Simulation summary

* BeMgTe4Zn2 [No. 111]: LDA computed minimum direct band gap 1.685 eV
* Cd3Mg3S2Se4 [No. 156]: r2SCAN computed minimum direct band gap 1.806 eV
* ClH3O [No. 160]: DD-RSH-CAM computed minimum direct band gap 9.315 eV
* IrKS2 [No. 160]: GW (G0W0@r2SCAN) computed minimum direct band gap 2.235 eV
* Cd4Mg2S3Se3 [No. 156], ε_biax = -1% in the (0001) plane: HSE06 computed minimum direct band gap 2.013 eV
* SSe3SnZr [No. 156], pressure: 1.5 GPa: DD-RSH-CAM+SOC computed minimum direct band gap 1.664 eV
* CdCu2SSiTe3 [No. 8]: BEEF-vdW computed minimum direct band gap 0.353 eV
* HgSe3TeZn3 [No. 156]: MN15-L computed minimum direct band gap 0.749 eV
* O4SiSr2 [No. 11], pressure: 4 GPa: GW (G0W0@r2SCAN) computed minimum direct band gap 7.378 eV
* SnGe5N8 [F-43m]: LDA computed minimum direct band gap 2.263 eV
* AlPSeZn [No. 160]: B1WC computed minimum direct band gap 3.116 eV
* Cd3Te5Zn2 [No. 160]: optB88-vdW computed minimum direct band gap 0.557 eV; vs observed: Zn0.40Cd0.60Te (alloy, F-43m): band gap 1.84 eV (film, 4.5 K, exciton photoluminescence plus binding energy)
* O6SeTe [No. 148]: r2SCAN+D3(BJ)-ATM computed minimum direct band gap 1.690 eV
* tetragonal BaO3Pb [No. 140], ε_biax = +1% in the (100) plane: optPBE-vdW (remark: doubtful: the gap is so narrow that the bands may be crossed or inverted) computed minimum direct band gap 0.092 eV
* Ge2HfO8Pb [No. 12]: SOGGA11-X computed minimum direct band gap 4.775 eV
* BeHgTe3Zn [No. 44]: HSE06 computed minimum direct band gap 1.644 eV